Simulation summary

* rhombohedral Ba2SrCu3As3 in R32, uniaxially strained by +1% along [11-20]: PET-OMat-S (machine-learned potential) mean atomic volume 25 Å³ per atom
* rhombohedral LuAuO2 in R-3m: SevenNet-l3i5 (machine-learned potential) mean atomic volume 16 Å³ per atom
* monoclinic HfWO5 in Pm, (001) biaxial strain, ε = +1%: DFT-r2SCAN mean atomic volume 13 Å³ per atom
* monoclinic AsNS2F6 in C2/m, at 2 GPa: HSE06+D3 mean atomic volume 15 Å³ per atom
* tetragonal CaCoFeGe2 in I-4m2: PET-OMat-S (machine-learned potential) mean atomic volume 17 Å³ per atom
* moganite (SiO2) in C2/c, +1.5% uniaxial strain along [100]: non-SCC DFTB (tight binding) mean atomic volume 13 Å³ per atom [expt.: unstrained SiO2 (C2/c): volume = 12.67 Å³/atom (298 K, diffraction)]
* rhombohedral HgZn3S3Te in R3m: DFT-r2SCAN mean atomic volume 23 Å³ per atom
* ScHfAl4 in F-43m: PET-OMAD-S (machine-learned potential) mean atomic volume 17 Å³ per atom
* orthorhombic Mg2AgH5 in Cmcm: vdW-DF2 mean atomic volume 12 Å³ per atom
* Pd4Mg3Al in P4/mmm, P4/mmm order with 50% unlike pairs: DFT-PBEsol mean atomic volume 15 Å³ per atom
* HfZr3Mo2Si4 in Immm: PET-OMat-S (machine-learned potential) mean atomic volume 17 Å³ per atom
* hexagonal palladium monotelluride (PdTe) in P63mc: r2SCAN-L mean atomic volume 27 Å³ per atom [expt.: PdTe (P63/mmc): volume = 21.17 Å³/atom (diffraction)]
* hexagonal Nb2AlN in P63/mmc, (10-10) biaxial strain, ε = -1.2%: DFT-PBEsol mean atomic volume 14 Å³ per atom
* rocksalt aluminium nitride, uniaxially strained by -3% along [110]: MEAM (force field) mean atomic volume 8 Å³ per atom [expt.: unstrained AlN (P63mc): volume = 10.43 Å³/atom (diffraction)]
* trigonal HfTi5C4 in P3m1: GFN1-xTB (tight binding) mean atomic volume 13 Å³ per atom
* orthorhombic InGa3P2Sb2 in Cmm2, uniaxially strained by -1.5% along [100]: N12 mean atomic volume 25 Å³ per atom
* monoclinic C6H8N2O2 in P21/c, at 1 GPa: rVV10 mean atomic volume 8 Å³ per atom [expt.: C6H8N2O2 (P21/c) at ambient pressure: volume = 9.31 Å³/atom (293 K, diffraction)]
* Ta7Ni in Im-3m, +0.75% biaxial strain in the (110) plane: MACE-MPA-0 (machine-learned potential) mean atomic volume 17 Å³ per atom
* HfMn2Sb2 in I4/mmm: SevenNet-0 (machine-learned potential) mean atomic volume 19 Å³ per atom
* hexagonal UAgGa in P63/mmc: DFT-HSE06 mean atomic volume 20 Å³ per atom
* monoclinic NbVB6 in Cm: DFT-PBEsol mean atomic volume 8 Å³ per atom
* tetragonal K4Zn4As2BiSb in I4mm: r2SCAN+SOC mean atomic volume 27 Å³ per atom
* tetragonal Pb3CdSSe3 in P4mm: vdW-DF2 mean atomic volume 31 Å³ per atom
* hexagonal baria (BaO) in P63mc: DFT (LDA) mean atomic volume 23 Å³ per atom
* rhombohedral Cd3HgZn4Se8 in R3m, at 3 GPa: Stillinger-Weber (force field) mean atomic volume 24 Å³ per atom
* Zr4Ga2S in C2/m: DFT-PBEsol mean atomic volume 19 Å³ per atom
* Ga5Al2P4Sb3 in R3m, -1.2% biaxial strain in the (10-10) plane: PET-OMAD-S (machine-learned potential) mean atomic volume 23 Å³ per atom
* tetragonal GeSeS in P4/mbm: DFT-r2SCAN mean atomic volume 21 Å³ per atom
* orthorhombic CsNa2Bi in Pmmn: DFT-PBEsol mean atomic volume 40 Å³ per atom
* trigonal MgZnTe2 in P3m1: DFT (LDA) mean atomic volume 30 Å³ per atom
* wurtzite zinc monoselenide in P63mc, uniaxially strained by -2.25% along [1-100]: DFT-r2SCAN mean atomic volume 23 Å³ per atom [expt.: unstrained ZnSe (P63mc): volume = 22.39 Å³/atom (diffraction)]
* Pt7Ni5 in Pmm2, +2% biaxial strain in the (010) plane: DFT-r2SCAN mean atomic volume 14 Å³ per atom